{"compound": "orthorhombic Cd₃MgO₄", "space_group": "Cmmm", "system": "neutral vacancy on the Mg sublattice (VMg), 32-atom cell, μi = μi(pure element)", "method": "TM", "E_form [eV]": 6.88}
{"compound": "AuZn2Ga", "system": "(110) film, about 7 Å thick, with Ag for the outermost Au", "method": "r2SCAN meta-GGA", "average DOS within approximately ±0.2 eV of the Fermi level [states/eV per atom]": 0.286}
{"compound": "Ga2Te5", "space_group": "I4/m", "system": "(101) surface, 5.1 Å film", "method": "DFT (PBEsol)", "specific surface energy [J/m^2]": 0.17}
{"compound": "orthorhombic NbTi₃Zr₂N₆", "space_group": "Pmm2", "system": "neutral Ti-on-Zr antisite defect (TiZr) (site 2 of 2), 48-atom supercell", "method": "DFT-LDA", "average DOS within approximately ±0.4 eV of the Fermi level [states/eV per atom]": 0.414}
{"compound": "orthorhombic Ag₃Cu₂Rh₄", "space_group": "Immm", "method": "SOGGA", "calculated band-gap energy [eV]": 0.00}
{"compound": "trigonal Cd₆Se₅Te (10-10) surface", "space_group": "P31m", "system": "film thickness 6.5 Å", "method": "r2SCAN meta-GGA", "conduction band minimum below the vacuum level [eV]": 3.82}
{"compound": "orthorhombic MgCa₄Te₃S₂", "space_group": "Imm2", "method": "r2SCAN meta-GGA", "cell volume per atom [Å^3/atom]": 27.8}
{"compound": "hexagonal RuZr₅Sb₃", "space_group": "P6₃/mcm", "system": "Ge incorporated on the Sb sublattice (GeSb), 1 out of 12", "method": "PET-MAD-S 1.6 (machine-learned potential)", "energy of substitution [eV]": -0.02}
{"compound": "HfZrSbAs", "space_group": "P63mc", "system": "Ti substituting for Zr, 1 in 8", "method": "r2SCAN meta-GGA", "energy of substitution [eV]": 0.72}
{"compound": "Mg3Au2InGe3", "space_group": "Cm", "method": "HSE06 hybrid DFT", "calculated band-gap energy [eV]": 0.00}
{"compound": "tetragonal AgRaLiAs₂", "space_group": "I-4m2", "method": "HSE06 hybrid DFT", "calculated band-gap energy [eV]": 0.00}
{"compound": "β-GaCo", "system": "Sn incorporated on the Co sublattice (SnCo), 1 out of 16", "method": "r2SCAN meta-GGA", "average DOS within approximately ±0.4 eV of the Fermi level [states/eV per atom]": 0.416, "spin polarisation in the vicinity of the Fermi level [%]": 3.36, "total magnetization of the cell [Bohr magnetons]": 9.766, "highest spin moment of any atom [Bohr magnetons]": 0.861}
{"compound": "orthorhombic AlGa₃P₃As", "space_group": "Pmm2", "system": "neutral Ga-on-As antisite defect (GaAs) (next to 4 Al), 32-atom supercell", "method": "DFT (PBEsol)", "remark": "doubtful: the moment doesn't fit the electron count, so bands are partly filled on this k-mesh", "total magnetization of the cell [Bohr magnetons]": 1, "highest spin moment of any atom [Bohr magnetons]": 0.170}
{"compound": "Ta5NbMo6", "space_group": "Immm", "system": "(001) surface, 6.8 Å film", "method": "DFT (PBEsol)", "specific surface energy [J/m^2]": 3.10}
{"compound": "TiZr₃S₈", "system": "P incorporated on the S sublattice (PS) (next to 1 Ti and 2 Zr) in a sheet, 1 out of 24", "method": "BEEF-vdW", "remark": "doubtful", "work function [eV]": 6.69}
{"compound": "L1₁-ordered CuPt", "system": "Au incorporated on the Pt sublattice (AuPt), 1 out of 16", "method": "DFT (PBEsol)", "average DOS within approximately ±0.4 eV of the Fermi level [states/eV per atom]": 0.496}
{"compound": "Hf2ZrNbN4", "space_group": "I-4m2", "system": "neutral N vacancy (next to 3 Hf, 1 Nb and 2 Zr), 32-atom cell", "method": "r2SCAN meta-GGA", "average DOS within approximately ±0.4 eV of the Fermi level [states/eV per atom]": 0.364}
{"compound": "orthorhombic GaIn₂Mg₃ (010) surface", "space_group": "Cmmm", "system": "film thickness 13.6 Å", "method": "HSEsol", "remark": "doubtful: it includes the strain energy of another functional's geometry", "specific surface energy [J/m^2]": 0.73}
{"compound": "orthorhombic MnCaBaTe₃", "space_group": "Cmcm", "system": "Sb incorporated on the Te sublattice (SbTe) (6-fold site), 1 out of 18", "method": "r2SCAN meta-GGA", "remark": "not the ground state", "cell length a [angstrom]": 4.589, "lattice parameter b [angstrom]": 15.16, "c-axis lattice parameter [angstrom]": 11.80, "doped-site bond distance d_avg, averaged over the 6 nearest neighbours [angstrom]": 3.125, "relative change in mean atomic volume [%]": -0.394}
{"compound": "aluminum nitride", "system": "Cl incorporated on the N sublattice (ClN), 1 out of 36", "lab value": "undoped AlN (hexagonal, P63mc): band gap 5.9 eV (293 K)", "method": "rev-vdW-DF2", "calculated maximum gap around the Fermi energy [eV]": 3.981, "calculated ε(lowest unoccupied) − ε(highest occupied) [eV]": 0.029}
{"compound": "tetragonal AlTiLaGe₂", "space_group": "I-4m2", "method": "mBEEF", "average DOS within approximately ±0.2 eV of the Fermi level [states/eV per atom]": 0.656}
{"compound": "trigonal Pt₃TeS₂Se₃", "space_group": "P3m1", "system": "neutral vacancy on the S sublattice (VS) (site 1 of 2), 36-atom supercell", "method": "HSE06+D3(BJ)", "average DOS within approximately ±0.4 eV of the Fermi level [states/eV per atom]": 0.206}
{"compound": "SrCu2O4", "space_group": "I41/a", "system": "Se substituting for O, 1 in 16", "method": "HSE06 hybrid DFT", "cell length a [angstrom]": 6.098, "c-axis lattice parameter [angstrom]": 9.542, "doped-site bond distance d_avg, averaged over the 2 nearest neighbours [angstrom]": 2.201, "relative change in mean atomic volume [%]": 5.884}
{"compound": "hexagonal PtSc₆Se₂ (10-10) surface", "space_group": "P-62m", "system": "film thickness 19.4 Å", "method": "HSE06 hybrid DFT", "calculated band-gap energy [eV]": 0.00}
{"compound": "rhombohedral Mo₃W₅", "space_group": "R32", "method": "DFT (PBEsol)", "bulk modulus B0 [GPa]": 301}
{"compound": "Ag3Te2", "space_group": "P2", "system": "Li substituting for Ag (10-fold site), 1 in 18", "method": "vdW-DF-cx", "average DOS within approximately ±0.4 eV of the Fermi level [states/eV per atom]": 0.484}
{"compound": "orthorhombic ZnMgSe₂", "space_group": "Cmmm", "method": "r2SCAN meta-GGA", "cell volume per atom [Å^3/atom]": 25.6}
{"compound": "monoclinic AlInTe₃ (001) surface", "space_group": "P2₁/c", "system": "film thickness 11.1 Å", "method": "r2SCAN meta-GGA", "average nearest-neighbour interatomic distance [angstrom]": 2.618, "film thickness (nucleus to nucleus) [angstrom]": 10.12, "minimum interatomic distance [angstrom]": 2.504}
{"compound": "tetragonal sodium thioantimonate", "method": "HSE06 hybrid DFT", "calculated minimum direct band gap [eV]": 3.173}
{"compound": "orthorhombic lanthanum gallate", "system": "Cd incorporated on the Ga sublattice (CdGa), 1 out of 8", "lab value": "undoped LaGaO3 (Pnma): band gap 4.4 eV", "method": "RS-DDH", "calculated maximum gap around the Fermi energy [eV]": 4.343, "calculated ε(lowest unoccupied) − ε(highest occupied) [eV]": 0.691, "total magnetization of the cell [Bohr magnetons]": 1, "highest spin moment of any atom [Bohr magnetons]": 0.196}
{"compound": "ZrSc7Si", "space_group": "Fmm2", "method": "MACE-MPA-0 (machine-learned potential)", "bulk modulus B0 [GPa]": 65}
{"compound": "tetragonal MnPdLaGe₂ (100) surface", "space_group": "I-4m2", "system": "film thickness 4.2 Å", "method": "HISS", "calculated band-gap energy [eV]": 0.00}